{"formula": "C2H6Cl5TaTe", "sg": "Cmc21", "xc": "HSE06+D3(BJ)", "remark": "doubtful: it includes the strain energy of another functional's geometry", "formation enthalpy [eV atom⁻¹]": -0.69}
{"formula": "Ba3RuO6", "sg": "C2/m", "xc": "DFT-LDA", "electronic density of states near the Fermi level (within about 0.2 eV) [states/eV per atom]": 0.623}
{"formula": "Rh7Si", "sg": "Fm-3m", "xc": "PBEsol+DMFT", "largest paramagnetic-state d-shell local moment at long times [μ_B]": 0.128, "largest unscreened (instantaneous) d-shell local moment [μ_B]": 1.330, "m*/m_band": 1.189}
{"formula": "ZrB12 (zirconium dodecaboride)", "sg": "Fm-3m", "observed": "volume 7.82 Å³/atom (293 K, diffraction)", "xc": "r2SCAN+rVV10+SOC", "volume [A^3/atom]": 7.7}